Calculated properties

We ran r²SCAN on LiSrCa (I4mm) and found that its net magnetic moment μ is 0.00 μB/atom.

When EuAuGe (P63/mmc) is calculated with r²SCAN, the ρ is 9.86 g/cm^3, the energy above the convex hull of competing phases is 28 meV per atom, the cohesive energy is 3.94 eV/atom and the N(E$_F$) is 1.21 per eV per atom.

We ran r²SCAN on GdRh$_3$C (Pm$\bar{3}$m, cubic) and found that its ρ is 10.98 g/cm^3, its cohesive energy is 6.09 eV/atom and its N(E$_F$) is 0.11 per eV per atom.

When La$_2$MnPdO$_6$ (R$\bar{3}$, rhombohedral) is calculated with r2SCAN+U, the atomic volume is 12.5 Å3/atom.

We ran r²SCAN on UAu$_4$Al$_4$ (I4/mmm, tetragonal) and found that its calculated VBM–CBM gap is 0.00 eV.

We ran PBE+D3 on MgVO$_2$ (C2/m, monoclinic) and found that its formation enthalpy is -2.22 eV/atom.

When Mn$_2$Ni$_2$Be (P4/mmm, tetragonal) is calculated with r2SCAN+rVV10, the net magnetic moment μ is 0.00 μB/atom.

When LiAl$_2$B$_6$ (R$\bar{3}$m, rhombohedral) is calculated with GGA-PBE, the atomic volume is 8.4 Å3/atom.

We ran HSE on LiTlSe$_2$ (P$\bar{3}$m1, trigonal) and found that its calculated VBM–CBM gap is 0.75 eV.

When Cs$_2$BeMn$_2$Se$_4$ (P4$_2$/mcm, tetragonal) is calculated with r2SCAN+rVV10, the atomic volume is 27.9 Å3/atom.

We ran r2SCAN+rVV10 on IrOF$_4$ (C2/c, monoclinic) and found that its atomic volume is 12.5 Å3/atom.

When the (0001) ScBeB surface (P6$_3$/mmc, hexagonal) is calculated with r²SCAN, the surface energy per unit area is 2.26 J/m^2.

When Li3EuMoN4 (P-43m) is calculated with the free ion's multiplets, the effective magnetic moment of the free f ion at 300 K is 3.1 Bohr magnetons.

When C14 Ta$_2$Ni$_3$Si (spin-restricted) is calculated with r²SCAN, the formation enthalpy is -0.48 eV/atom.

When Zr2Al (I4/mmm) is calculated with GGA-PBE, the formation enthalpy is -0.28 eV/atom.

We ran G0W0 with the Wannier-Mott model (from r2SCAN) on LiZn$_2$AlS$_4$ (Pmn2$_1$, orthorhombic) and found that its energy of the lowest-lying direct excitonic state at the G₀W₀+BSE level is 4.64 eV.

We ran r²SCAN on ordered Li$_4$Sn$_{0.5}$Si$_{0.5}$ (P4/m, tetragonal) and found that its ρ is 2.00 g/cm^3, its energy above the convex hull of competing phases is 21 meV per atom, its cohesive energy is 2.36 eV/atom and its N(E$_F$) is 0.12 per eV per atom.

When Li$_2$C$_6$(CO$_3$) (P321, trigonal) is calculated with r2SCAN+rVV10, the ρ is 2.21 g/cm^3, the cohesive energy is 6.33 eV/atom and the N(E$_F$) is 0.051 per eV per atom.

We ran PBEsol+U+V (U and V by linear response) on Rb$_2$NiPdF$_6$ (P4/mmm, tetragonal) (element: Pd) and found that its band gap calculated with PBEsol+U+V is 3.96 eV.

We ran r2SCAN linear response, mean field on Fe$_3$Ni (R$\bar{3}$m, rhombohedral) (transition: Curie) and found that its Curie temperature T$_C$ in the mean-field approximation (linear-response method) is 2266 K.

We ran r²SCAN on Pt3Cd (Pm-3m) and found that its ρ is 18.05 g/cm^3, its cohesive energy is 4.77 eV/atom and its N(E$_F$) is 0.99 per eV per atom.

In experiments on Na3BiO4 (P2/c), the volume is 13.08 Å³/atom (diffraction). When Na3BiO4 (C2/m) is calculated with r²SCAN, the atomic volume is 12.8 Å3/atom.

We ran r2SCAN+U on Na$_3$Co$_2$AlO$_6$ (P$\bar{3}$m1, trigonal) and found that its calculated VBM–CBM gap is 2.89 eV.

We ran r2SCAN+U on Ba$_2$NiPoO$_6$ (Fm$\bar{3}$m, cubic) and found that its net magnetic moment μ is 0.00 μB/atom.

We ran r²SCAN on Gd$_2$Ag$_2$Cd (P4/mbm, tetragonal) and found that its rigidity modulus is 23 GPa and its elastic modulus (E) is 62 GPa.

We ran r²SCAN on Cs2PbTa2O7 (Imm2) and found that its net magnetic moment μ is 0.00 μB/atom.

When NiRh$_2$O$_4$ (Imma, orthorhombic) is calculated with r2SCAN+U, the net magnetic moment μ is 0.00 μB/atom.

We ran diffusion Monte Carlo on cohesion (with LDA's fixed nodes) on SI$_2$O$_6$ (C2/c, monoclinic) and found that its DMC cohesive energy is 2.91 eV/atom.

We ran r2SCAN+rVV10 on Sr$_2$Cd$_2$P$_2$Te (R$\bar{3}$m, rhombohedral) (gap: HSE06, wavelength: 589, thickness: 500) and found that its calculated Kane energy at the minimum direct band gap is 0.00 eV.

As measured, Cs2BaI4 (phase not stated) has a density of 4.5 g/cm³ (Eu-doped). We ran GGA-PBE on Cs$_2$BaI$_4$ (Fd$\bar{3}$m, cubic) and found that its ρ is 3.22 g/cm^3, its energy above the convex hull of competing phases is 70 meV per atom and its cohesive energy is 2.84 eV/atom.

When Cr$_3$FeB$_2$ (Fdd2, orthorhombic) is calculated with GGA-PBE, the net magnetic moment μ is 0.05 μB/atom.

When RePt$_8$Pb (P4/m, tetragonal) is calculated with GGA-PBE, the formation enthalpy is 0.01 eV/atom.